* purple plague (AuAl2) [Fm-3m, cubic]: PET-MAD-S 1.6 (machine-learned potential) volume per atom 18.3 A^3/atom; vs observed: volume 18.00 Å³/atom (diffraction)
* Fe2O3 [R-3c, rhombohedral]: rigid-ion Morse (force field) volume per atom 9.5 A^3/atom; vs observed: Fe2O3 (C2/c): volume 10.07 Å³/atom (293 K, diffraction)